DFT results

formula	space group	case	measured	functional	remark	result
Pd₃Cd	R-3m, rhombohedral	-	-	r2SCAN	-	mean atomic volume 15.9 A^3/atom
Ag₂SbGaO₄	P-3m1, trigonal	-	-	HSE06	-	E_form -0.78 eV atom⁻¹
LaCuAl₂Ga	I4mm, tetragonal	(001) biaxial strain, ε_∥ = +3%, ε_⊥ = 0	-	MACE-MPA-0 (machine-learned potential)	-	lowest zone-center optical phonon frequency (negative if imaginary) 87.99 cm-1
In2Ga2Al2SbAs5	P1	-	-	evGW@r2SCAN	-	computed band gap 1.33 eV
Au2In2Sb	P-3m1	-1.5% uniaxial strain along [11-20]	-	PBEsol	-	mean atomic volume 23.5 A^3/atom
Ni₉Ga₂Ge	P-3m1, trigonal	-	-	mBEEF	doubtful: it includes the strain energy of another functional's geometry	energy of mixing ΔE_mix (reference states: Ni₃Ge and Ni₃Ga, both in space group Pm-3m) -2.265 meV per atom
dimagnesium carbide	Fm-3m, cubic	+3% (001) biaxial strain	-	HSE06	without LO-TO splitting	ω_max(Γ) 385 cm-1
TaMoRu₃Pt₃	P-6m2, hexagonal	-	-	rev-vdW-DF2	-	mean atomic volume 14.8 A^3/atom
RbLiO2	P63/mmc	-	-	LDA	-	E_form -1.46 eV atom⁻¹
Mg₂Cd₃Te₅	R-3m, rhombohedral	-	Cd0.6Mg0.4Te (alloy, F-43m): band gap = 2.35 eV (film, 5 K)	TASK	-	computed E_g^dir 0.699 eV
Mn₂Fe₄Al₃In₃	I4/mmm, tetragonal	-	-	TM	doubtful: it includes the strain energy of another functional's geometry	energy of mixing ΔE_mix (reference states: MnFe₂Al₃ and MnFe₂In₃, both in space group P4/mmm) 89.37 meV per atom
TaMoW2	Fm-3m	-	-	PBEsol+DMFT	-	largest local d moment surviving at long times in the paramagnet 0.044 Bohr magnetons; largest unscreened (instantaneous) d-shell local moment 1.730 Bohr magnetons; quasiparticle mass enhancement 1.022
Sc₂TiGaO	P4/mmm, tetragonal	-	-	SevenNet-0 (machine-learned potential)	doubtful: it relaxed to a cell whose proportions differ from the given one's by over 8%	lowest zone-center optical phonon frequency (negative if imaginary) 120.8 cm-1
RbH₂I	Pmmn, orthorhombic	-	-	HSE06	-	computed E_g^dir 5.273 eV
Y₁₀PN	P2/m, monoclinic	+3% (001) biaxial strain	-	PBEsol	-	mean atomic volume 28.8 A^3/atom
NiAuIn₂	R3m, rhombohedral	at the lattice parameters of NiAuAg₂	-	PET-OMat-S (machine-learned potential)	without LO-TO splitting	ω_max(Γ) 275 cm-1
In₂Ga₂As₃Sb	P3m1, trigonal	-1% (0001) biaxial strain	-	SCAN	-	computed band gap 0.00 eV
In₂Al₂As₃P	Amm2, orthorhombic	-	-	r2SCAN	-	E_form -0.51 eV atom⁻¹
Rb4HCl2Br	P2/m	-0.5% uniaxial strain along [100]	-	vdW-DF3-opt1	-	mean atomic volume 34.1 A^3/atom
MgCdS₂	Cm, monoclinic	-	-	r2SCAN0	-	mean atomic volume 23.8 A^3/atom
ScAgZnAl	F-43m	+3% biaxial strain in the (001) plane	-	PBEsol	-	lowest zone-center optical phonon frequency (negative if imaginary) 116.2 cm-1
CsBiS₂	R3m, rhombohedral	-	-	PBEsol+D3(BJ)	-	mean atomic volume 28.5 A^3/atom
SrMgAg₅	I-4m2, tetragonal	-	-	PBEsol	-	bulk resistivity at room temperature 9.8 μΩ-cm
CsRbH2Po2	Amm2	-	-	PBEsol	-	computed band gap 0.00 eV
Ir₄Sn₃Pb₅	P-43m, cubic	-	-	PET-MAD-S 1.6 (machine-learned potential)	-	mean atomic volume 23.4 A^3/atom
Cs₂CuAuO₄	Amm2, orthorhombic	-	-	PBEsol	-	E_form -0.94 eV atom⁻¹
LaTi₂Zn₄	I4/mmm, tetragonal	-	-	PBEsol	-	elastic stiffness c33 184.3 GPa; elastic stiffness c44 54.28 GPa; isotropic Poisson ratio (VRH) 0.232; longitudinal wave velocity of the polycrystalline aggregate 5.104 km s⁻¹; shear sound speed (polycrystalline) 3.015 km s⁻¹; Debye temperature from elastic constants 385.0 K
Ru₂Ni₂GeSi	P4mm, tetragonal	-	-	LAK	-	density of states within about 0.2 eV of the Fermi energy 0.313 states/eV per atom; spin polarization around the Fermi energy -53.69 %; maximum local spin moment 1.389 Bohr magnetons
SiSn	P6₃mc, hexagonal	-1% (0001) biaxial strain	-	rMGGAC	doubtful: the run may have ended in a false, metastable or unconverged electronic or spin state	computed band gap 1.04 eV
barium arsenide	P-3m1, trigonal	-	-	PET-OMAD-S (machine-learned potential)	-	E_form -1.06 eV atom⁻¹
Cd₃Hg₂S₄Te	R3m, rhombohedral	-	-	AM05	-	lowest zone-center optical phonon frequency (negative if imaginary) 11.54 cm-1
NbIrSi	F-43m, cubic	-	-	HLE17	-	m_e* 0.21 m_e